Calculated properties

| crystal | space group | case | functional | remark | computed band gap [eV] | experiment |
|---|---|---|---|---|---|---|
| ordered Cs0.5Na0.5Br | P4/nmm | -0.75% biaxial strain in the (001) plane | optB88-vdW | - | 3.9 | - |
| In2Mg3P4 | C2/c | at 6 GPa | evGW0@r²SCAN | - | 1.7 | - |
| CuCo4Zr | F-43m | spins parallel | HSE06 | - | 0.0 | - |
| Bi2NiTi6 | P-62m | - | r2SCAN | - | 0.0 | - |
| Al3Ga5Se5S3 | P3m1 | - | GLLB-SC | - | 2.0 | - |
| CdLaPO | R-3m | - | HSE06 | - | 2.1 | - |
| ZnMg3Se3Te | Pm | - | GW (G0W0@PBEsol) | - | 3.1 | - |
| Zn3Ti2Zr | P4/mmm | - | rev-vdW-DF2+SOC | - | 0.0 | - |
| indium mononitride | - | +1.12% shear strain between [1-100] and [11-20] | B3LYP | - | 0.9 | unstrained InN (P63mc): band gap 0.7 eV (approximate) |
| Nb2LiKS6 | R3 | - | r2SCAN | - | 1.5 | - |
| C24H15F6O8PTe8 | P-1 | - | ωB97X | doubtful | 3.4 | - |
| Pt5S2Se4Te4 | P3m1 | - | r²SCAN-L | - | 0.0 | - |
| In2BaO4 | P21/m | -1.6% biaxial strain in the (100) plane | TPSSh | - | 3.3 | unstrained In2BaO4 (monoclinic, P21/c): band gap 2.8 eV (powder, diffuse reflectance) |
| IrUSb | F-43m | - | HSE06 | - | 0.0 | - |
| Zn2HgCdMg4Se8 | Pm | - | PBEsol | - | 0.8 | - |
| C4Cl4S3 | P-1 | at 3 GPa | r²SCAN+rVV10 | - | 1.9 | - |
| tetragonal zircon BiVO4 | I41/amd | - | DSH | - | 4.5 | - |
| Au2AsBi | I-42d | - | HSE06 | - | 0.0 | - |
| ZnRu4Ni2Hf | Amm2 | -0.75% biaxial strain in the (001) plane | HSE06 | - | 0.0 | - |
| MAX-phase GaV2C | - | +1% biaxial strain in the (0001) plane | rev-vdW-DF2 | - | 0.0 | - |
| AlY3Te6 | R-3 | at 2 GPa | LDA | - | 0.3 | - |
| As2O2Te | I4/mmm | - | HSE06 | - | 0.0 | - |
| NbSbO5 | P4/nmm | - | HSE06 | - | 3.9 | - |
| W6SeS3 | Amm2 | - | HSE06 | - | 0.0 | - |